Computed values

crystal & space group & case & functional & remark & result & experiment \\
\hline
ordered Sn$_{0.25}$Si$_{0.75}$O$_{2}$ & #65 & [100] axis strained uniaxially by -1.2% & DFT (PBEsol) & - & static dielectric constant 14 & - \\
Al4Sb3P & P-43m & P-42m order & DFT (PBEsol) & - & volume 27 Å³ per atom & - \\
TiMo2ReS8 & P3m1 & - & PBE+D3(BJ) & - & lattice constant a 3.195 Å; lattice constant c 23.62 Å; density 5.426 g/cm³; mean distance to the nearest neighbour 2.400 Å & - \\
Ba$_{2}$ZrTiO$_{6}$ & #123 & - & GW (G₀W₀@PBE) & - & theoretical band gap 3.1 eV & Ba2ZrTiO6 (alloy, Pm-3m): band gap = 3.3 eV (diffuse reflectance) \\
RhCuAl & #156 & pressure: 9 GPa & DFT (r2SCAN) & - & lattice constant a 2.718 Å; lattice constant c 5.972 Å; density 8.408 g/cm³; mean distance to the nearest neighbour 2.490 Å & - \\
Fe3O4 & Fd-3m & - & DFT (PBEsol) & not the ground state & lattice constant a 8.048 Å; density 5.899 g/cm³; mean distance to the nearest neighbour 1.909 Å & a = 8.394 Å (spinel), density = 5.24 g/cm³ (spinel, X-ray density) \\
YInAlN$_{3}$ & #156 & - & DFT (r2SCAN) & - & hole mass (harmonic mean over directions) 0.732 m_e; shear modulus (Hill average) 93.64 GPa; Young's modulus (Hill average) 242.2 GPa; elastic constant C11 336.1 GPa; elastic constant C12 150.0 GPa & - \\
InB$_{3}$P$_{4}$ & #215 & - & CHGNet 0.3.0+D3(BJ) (machine-learned potential) & - & volume 14 Å³ per atom & - \\
TiSnS2Se2 & P3m1 & - & r2SCAN+D3(BJ) & - & hole mass (harmonic mean over directions) 0.202 m_e & - \\
wurtzite SiGe & P63mc & - & DFT (PBEsol) & - & energy relative to the P-6m2 structure 4.86 meV/atom & - \\
ZrTiO4 & Pnc2 & - & hybrid DFT (HSE06) & - & theoretical smallest direct gap 4.815 eV & ZrTiO4 (alloy, Pbcn): band gap = 3.65 eV (diffuse reflectance at room temperature) \\
ordered Si$_{0.5}$Ge$_{0.5}$O$_{2}$ & #65 & [001] axis strained uniaxially by +1.5% & DFT (PBE) & - & static dielectric constant 13 & - \\
SnGeBi$_{4}$Te$_{8}$ & #12 & under biaxial strain of -0.75% in the (001) plane & DFT (PBE) & - & lattice constant a 27.09 Å; lattice constant b 4.376 Å; lattice constant c 7.716 Å; density 7.476 g/cm³; mean distance to the nearest neighbour 3.060 Å; shortest distance from Te to its first shell of neighbours 3.008 Å & - \\
LiIn & Fd-3m & - & DFT (PBEsol) & - & density of states within about 0.2 eV of the Fermi level 0.211 states/eV per atom; mean Fermi velocity 6.313 10⁵ m/s & - \\
Ba$_{4}$Fe$_{3}$F$_{14}$ & #189 & - & PBE+U & - & lattice constant a 7.216 Å; lattice constant c 7.586 Å & - \\
ordered W$_{0.5}$Mo$_{0.5}$O$_{3}$ & #26 & under biaxial strain of +1.5% in the (001) plane & rev-vdW-DF2 & - & volume 13 Å³ per atom & - \\
Cs$_{2}$CuBiF$_{6}$ & #123 & - & PBE+U & - & volume 21 Å³ per atom & - \\
Ga$_{2}$B$_{2}$N$_{3}$As & #25 & pressure: 2 GPa & HSE06@PBE & - & theoretical smallest direct gap 2.231 eV & - \\
PrNi$_{2}$B$_{2}$C & #139 & under biaxial strain of +2.4% in the (110) plane & DFT (PBEsol) & - & lattice constant a 3.606 Å; lattice constant c 10.31 Å; density 7.239 g/cm³; mean distance to the nearest neighbour 1.869 Å; shortest distance from B to its first shell of neighbours 1.509 Å; longest distance from B to its first shell of neighbours 1.509 Å & unstrained PrNi2B2C (I4/mmm): a = 3.712 Å (298 K) \\
BiSbSe$_{3}$ & #160 & under biaxial strain of +1% in the (0001) plane & rVV10 & - & energy relative to the unstrained cell 1.394 meV/atom; mean in-plane stress, positive in tension 0.773 GPa & - \\
Co$_{2}$NiSi$_{6}$ & #71 & - & DFT (PBE) & - & volume 13 Å³ per atom & - \\
MgCo$_{6}$Ga$_{6}$ & #191 & - & DFT (PBE) & - & magnetic moment 0.0 μB per atom & - \\
HfSnI$_{8}$ & #3 & - & PET-MAD-S 1.6+D3(BJ) (machine-learned potential) & - & bulk modulus 13 GPa & - \\
Nb$_{2}$Mo$_{2}$S$_{3}$Se$_{5}$ & #156 & - & DFT (LDA) & doubtful: it includes the strain energy of another functional's geometry & formation energy -0.9 eV per atom & - \\